Simulation summary

tetragonal zirconium(IV) oxide
functional: GGA-PBEsol
total (electronic + ionic) dielectric constant: 50.0
measured: static permittivity = 26 (tetragonal, ceramic, 298 K, at 100 kHz)

Ge2N2O (Cmc21), +1.6% biaxial strain in the (001) plane
functional: GGA-PBEsol
remark: doubtful
average nearest-neighbor distance: 1.794 Å
smallest first-neighbour distance of germanium: 1.772 Å

PbSi4CGe4 (Imm2)
functional: r2SCAN+rVV10
DOS near E_F (about ±0.2 eV): 0.131 states/eV per atom

TiTaCu6 (Pmm2), +2.4% shear strain between [100] and [001]
functional: r²SCAN
DOS near E_F (about ±0.2 eV): 0.451 states/eV per atom
elastic strain energy: 1.055 meV per atom
shear stress: 1.068 GPa

cinnabar mercury(II) telluride (P3121), at 4 GPa
functional: MACE-MPA-0 (machine-learned potential)
remark: without LO-TO splitting
maximum zone-center phonon frequency (no LO-TO splitting): 163 cm⁻¹
measured: HgTe (zinc blende, F-43m): highest zone-centre phonon = 116 cm⁻¹ (film, 1.5 K, resonant Raman scattering)

Co2PdPtCu4 (P4mm)
functional: GGA-PBE
lattice constant a: 2.683 Å
c-axis length: 14.13 Å
crystal density: 10.99 g/cc
average nearest-neighbor distance: 2.555 Å
smallest first-neighbour distance of platinum: 2.604 Å
maximum distance from Pt to its first-shell neighbors: 2.693 Å

Li2PbNP (P4/mmm)
functional: PET-OMat-S (machine-learned potential)
lowest zone-center optical phonon frequency (negative if imaginary): -77.51 cm⁻¹

Mg3Cd3Zn2S8 (C2/m), at 6 GPa
functional: GLLB-SC
computed smallest valence-to-conduction band gap at the same k-point: 2.042 eV

PdNiSi2 (P4mm), at 3 GPa
functional: GGA-PBEsol
remark: without LO-TO splitting
maximum zone-center phonon frequency (no LO-TO splitting): 401 cm⁻¹

CoNi2Cu (R3m), +2.4% uniaxial strain along [11-20]
functional: EAM (force field)
volume per atom: 11.3 Å³ per atom

cobalt(II) chromite spinel
functional: GGA-PBEsol
volume per atom: 10.2 Å³ per atom
measured: volume = 10.34 Å³/atom (diffraction)

cubic titanium disulphide
functional: GGA-PBEsol
modulus of rigidity (Hill average): 31.38 GPa
VRH Young's modulus: 78.59 GPa
second-order elastic constant C11: 82.88 GPa
second-order elastic constant C12: 37.94 GPa
second-order elastic constant C44: 39.24 GPa
Voigt-Reuss-Hill Poisson ratio ν_VRH: 0.253

RbBSe3 (P21/c), +1.6% biaxial strain in the (100) plane, other dimensions held
functional: GGA-PBE
electron effective mass: 0.83 m_e

AlIn2N3 (P-3m1)
functional: GGA-PBEsol
electron effective mass: 0.14 m_e

Pb2BiTaO6 (Pmm2)
functional: LAK
remark: doubtful: it includes the strain energy of another functional's geometry
enthalpy of formation: -2.00 eV/atom

stannite-type copper zinc tin sulphide, +1.6% biaxial strain in the (100) plane
functional: GGA-PBE
remark: doubtful
mean biaxial stress (tension positive): 1.144 GPa